DFT results

Within r2SCAN, chalcostibite CuSbS2 in Pnma (-2.4% biaxial strain in the (100) plane) is found to have a minimum optical phonon frequency ω_min at the Γ point (imaginary modes negative) of 34.33 1/cm, an average lattice thermal conductivity at room temperature of 3.830 W/mK and a κl,avg (300 K, no isotope scattering) of 3.845 W/mK. When unstrained CuSbS2 (Pnma) is measured, the thermal conductivity is 1.5 W/(m K) (300 K).
gahnite (ZnAl2O4) was studied in r2SCAN, where its minimum optical phonon frequency ω_min at the Γ point (imaginary modes negative) equals 193.5 1/cm.
Within r2SCAN, tetragonal Cu2CdGeTe4 in I-42m, #121 (-1.6% axial strain in the [001] direction) is found to have a minimum optical phonon frequency ω_min at the Γ point (imaginary modes negative) of 43.12 1/cm.
Within PET-OMAD-S+D3(BJ) (machine-learned potential), tetragonal In2AlP2As in I-4m2, #119 ((001)-plane biaxial strain: +1.6%, cell clamped out of plane) is found to have a minimum optical phonon frequency ω_min at the Γ point (imaginary modes negative) of 53.79 1/cm.